Computed values

MACE-MPA-0 (machine-learned potential) predicts that hcp indium metal (remark: without LO-TO splitting) has a highest Γ-point phonon frequency of 96 cm^-1.

MACE-MPA-0 (machine-learned potential) gives PdGe [P63mc] (on the lattice of PbGe) (remark: without LO-TO splitting) a highest Γ-point phonon frequency of 104 cm^-1.

DFT-PBEsol gives HfTeF2 [#123] (biaxial ε_∥ = -2%, (001) plane) (remark: without LO-TO splitting) a highest Γ-point phonon frequency of 539 cm^-1.

DFT-PBE gives cubic potassium hexabromostannate(IV) [#225] (remark: without LO-TO splitting) a highest Γ-point phonon frequency of 202 cm^-1.

PET-MAD-S 1.6 (machine-learned potential) gives Ga4PAs2Sb [#156] (remark: without LO-TO splitting) a highest Γ-point phonon frequency of 351 cm^-1.

MACE-MPA-0 (machine-learned potential) predicts that AlInO3 [R3c] (remark: without LO-TO splitting) has a highest Γ-point phonon frequency of 650 cm^-1.

SevenNet-l3i5 (machine-learned potential) gives NiWO4 [P2/c] (+1% uniaxial strain along [100]) (remark: not the ground state; without LO-TO splitting) a highest Γ-point phonon frequency of 842 cm^-1. In experiments on unstrained NiWO4 (P2/c), the highest zone-centre phonon is 887 cm⁻¹ (powder, Raman scattering).

PET-MAD-S 1.6 (machine-learned potential) predicts that Nb2V2CN3 [#65] (remark: without LO-TO splitting) has a highest Γ-point phonon frequency of 769 cm^-1.

DFT-PBEsol gives PSbO4 [#65] (remark: without LO-TO splitting) a highest Γ-point phonon frequency of 758 cm^-1. When PSbO4 (monoclinic layered, P21/m) is measured, the highest zone-centre phonon is 1053 cm⁻¹ (powder, 300 K, Raman scattering).

PET-MAD-S 1.6 (machine-learned potential) predicts that ScGa2In3N6 [Cm] (remark: without LO-TO splitting) has a highest Γ-point phonon frequency of 658 cm^-1.

DFT (LDA) gives Zn2PBr [#187] (remark: without LO-TO splitting) a highest Γ-point phonon frequency of 203 cm^-1.

PBE+D3(BJ) predicts that SnPbO2 [P4mm] (-4.5% biaxial strain in the (001) plane, other dimensions held) (remark: without LO-TO splitting) has a highest Γ-point phonon frequency of 514 cm^-1.

PET-OMat-S (machine-learned potential) gives the sodium mercury arsenide Na4HgAs2 [#166] (remark: without LO-TO splitting) a highest Γ-point phonon frequency of 217 cm^-1.

DFT-PBE gives SiGe [#164] (using the SiSn cell parameters) (remark: without LO-TO splitting) a highest Γ-point phonon frequency of 366 cm^-1. In experiments on Si0.5Ge0.5 (diamond-type random alloy, Fd-3m), the highest zone-centre phonon is 490 cm⁻¹ (film, 300 K, Raman scattering).

DFT-PBE predicts that InGa5P5As [#156] (uniaxial strain ∥ [0001]: -1%) (remark: without LO-TO splitting) has a highest Γ-point phonon frequency of 373 cm^-1.

DFT-PBEsol predicts that hafnium monosilicide [#65] (using the TiSi cell parameters) (remark: without LO-TO splitting) has a highest Γ-point phonon frequency of 410 cm^-1.